Formula & Space group & Case & measured & Method & Remark & Result \\
\hline
Hg1 Pb1 S3 Zn1 & No. 156 & - & - & PBEsol & - & ΔH$_{f}$ -0.4 eV per atom \\
HfZrAs4 & Pmn21 & -3% biaxial strain in the (100) plane & - & MACE-MPA-0 (machine-learned potential) & - & E$_{strained}$ − E$_{unstrained}$ 23.56 meV/atom; mean in-plane stress (negative in compression) -6.883 GPa \\
MgZnW2O8 & P2 & - & - & PBEsol & doubtful & hole effective mass (harmonic mean over directions) 2.335 m_e \\
Al2 In5 N5 Sb2 & No. 160 & - & - & r²SCAN & - & ΔH$_{f}$ -0.2 eV per atom \\
Ge1 Si9 & No. 160 & - & - & MS2 & - & electron band mass 0.28 m_e \\
2H delafossite CuGaO$_{2}$ & - & - & CuGaO2 (R-3m): volume 11.32 Å³/atom (diffraction) & PBE & - & volume 11 Å³ per atom \\
Ag1 Na1 Sn1 & No. 194 & - & - & SevenNet-0 (machine-learned potential) & - & lowest Γ-point phonon frequency excluding acoustic modes (imaginary reported as negative) 31.82 1/cm \\
S1 Te1 W1 & No. 164 & under biaxial strain of -0.75% in the (0001) plane & - & LDA & - & computed bandgap 0.2 eV \\